Within LDA, rock-salt hafnium nitride [Fm-3m, No. 225] (at 4.5 GPa) is found to have an average volume per atom of 11.0 Å³/atom. In experiments on HfN (Fm-3m) at ambient pressure, the volume is 11.53 Å³/atom (diffraction). ScBa2NbO6 [P4/mmm, No. 123] (-0.8% biaxial strain in the (001) plane) was studied in r²SCAN, where its out-of-plane strain normal to (001) equals 0.511 %. Within GGA-PBE, CsInSe [Cmcm, No. 63] (remark: doubtful: it includes the strain energy of another functional's geometry) is found to have a formation energy per atom of -0.46 eV atom⁻¹. Within GGA-PBEsol, Zn2GeSiN4 [P21] (+6.75% shear strain between [001] and [010]) is found to have a harmonic mean of the directional hole effective masses of 0.684 mₑ, an E(ε) − E(0) of 15.12 meV per atom and a shear component of the stress tensor of 6.631 GPa. SrZnNF [P4/nmm, No. 129] was studied in GGA-PBE (remark: doubtful: it includes the strain energy of another functional's geometry), where its formation energy per atom equals -1.51 eV atom⁻¹. silica [P6_222, No. 180] (+3% biaxial strain in the (0001) plane) was studied in GGA-PBE, where its out-of-plane strain normal to (0001) equals -3.677 %. Within GGA-PBEsol, AgCu4NiSn2 [Amm2, No. 38] (-0.5% biaxial strain in the (100) plane) is found to have a density of states within about 0.2 eV of the Fermi energy of 0.378 states/eV per atom and a mean in-plane normal stress in the tension-positive convention of -0.867 GPa. Within r²SCAN, TaNbP2 [Pmm2, No. 25] (-0.5% biaxial strain in the (010) plane) is found to have a d_max from Nb to its first coordination shell of 2.536 Å and an out-of-plane strain normal to (010) of 0.405 %. Within r²SCAN, rutile NiF2 [P42/mnm] (remark: doubtful) is found to have a calculated direct band gap of 3.091 eV. In experiments on it, the band gap is 9.0 eV. BeZnS2 [P3m1, No. 156] (-1.5% biaxial strain in the (0001) plane) was studied in GGA-PBE, where its E(ε) − E(0) equals 4.394 meV per atom and its mean in-plane normal stress in the tension-positive convention equals -2.631 GPa. Within GGA-PBEsol, Co2ZrSi2 [I4/mmm, No. 139] (-1.5% uniaxial strain along [110]) is found to have a mean transverse strain ε_trans of 0.336 %. tungsten was studied in GGA-PBE, where its density of states within about 0.2 eV of the Fermi energy equals 0.452 states/eV per atom, its avg. Fermi velocity vF equals 7.936 10⁵ m/s, its polycrystalline shear modulus in the Voigt-Reuss-Hill approximation equals 147.7 GPa, its aggregate Young's modulus Y (VRH) equals 381.5 GPa, its C11 equals 512.1 GPa and its C12 equals 202.2 GPa. In experiments on it, the shear modulus is 148 GPa (approximate, sample dependent), the Young's modulus is 411 GPa (isotropic), the C11 is 501 GPa (cubic, single crystal, 293 K) and the C12 is 204.37 GPa (cubic, single crystal, 297 K). Within GGA-PBEsol, ZrNbTi2Si4 [Pmm2, No. 25] (at 2.5 GPa) is found to have a density of states within about 0.2 eV of the Fermi energy of 0.539 states/eV per atom. Within EAM (force field), WMo [Cmme, No. 67] (+1% biaxial strain in the (010) plane) is found to have an E(ε) − E(0) of 4.864 meV per atom and a mean in-plane normal stress in the tension-positive convention of 4.841 GPa. Within GGA-PBE, PbCl2-type barium fluoride is found to have a calculated band-gap energy of 6.95 eV. As measured, BaF2 (cubic fluorite, Fm-3m) has a band gap of 11.0 eV. Within LDA, GaPSe3 [R-3, No. 148] (remark: doubtful: it includes the strain energy of another functional's geometry) is found to have a formation energy per atom of -0.14 eV atom⁻¹. MnVP2 [P-3m1, No. 164] was studied in GGA-PBEsol, where its net spin moment equals 0.39 μB/atom. WTiC2 [P-6m2, No. 187] was studied in GGA-PBE (remark: doubtful), where its density of states within about 0.2 eV of the Fermi energy equals 0.387 states/eV per atom. CdSnSi2O6 [C2/c] was studied in SevenNet-l3i5 (machine-learned potential), where its incompressibility equals 87 GPa. cubic ScPb2TaO6 [Fm-3m] was studied in rSCAN, where its me* equals 0.29 mₑ. Within HSE06@PBE, BeTeO4 [I-4, No. 82] (+3.6% shear strain between [100] and [001]) is found to have a calculated direct band gap of 4.900 eV. Within PET-MAD-S 1.6 (machine-learned potential), Sc2AlGaSb4 [P4/mmm] is found to have an average volume per atom of 25.1 Å³/atom. zinc metastannate [R3c, No. 161] was studied in GGA-PBE, where its lowest zone-centre optic mode frequency (negative when imaginary) equals 103.7 cm-1. ScAlN2 [P3m1] was studied in PBE0, where its calculated direct band gap equals 5.252 eV. Within PET-OMat-S (machine-learned potential), a sheet of AlN (-1.6% biaxial strain in its plane) (remark: without LO-TO splitting) is found to have a highest-frequency Γ mode without LO–TO splitting of 921 cm-1. GeBi2Sb2Te7 [P3m1, No. 156] was studied in PBE0@PBE (remark: doubtful: the step to a band edge, which was taken from another method's bands, may not hold here), where its calculated direct band gap equals 0.887 eV. HfZrGe2O8 [P-4m2, No. 115] (on the lattice of HfZrTi2O8) was studied in HSEsol, where its calculated band-gap energy equals 4.45 eV. Within SevenNet-0 (machine-learned potential), AuZnP3 [C2/m, No. 12] (+1.5% uniaxial strain along [100]) is found to have an E(ε) − E(0) of 0.744 meV per atom and a uniaxial tensile stress (negative in compression) of 0.868 GPa. Within GGA-PBE, Sr2ZrTiO6 [Pmm2] is found to have a formation energy per atom of -3.20 eV atom⁻¹. Within PET-OMat-S (machine-learned potential), Si5Ge3 [P-43m] (-3% biaxial strain in the (110) plane, other dimensions held) is found to have an E(ε) − E(0) of 24.34 meV per atom and a mean in-plane normal stress in the tension-positive convention of -6.427 GPa. Within LDA, FeB-type TiSi [Pnma] (-1% uniaxial strain along [010]) is found to have a calculated band-gap energy of 0.00 eV. In experiments on unstrained TiSi (Pnma), the band gap is 0 eV (metallic, no gap). Mg2WB6 [P6/mmm] was studied in PET-OMat-S (machine-learned potential), where its formation energy per atom equals -0.18 eV atom⁻¹.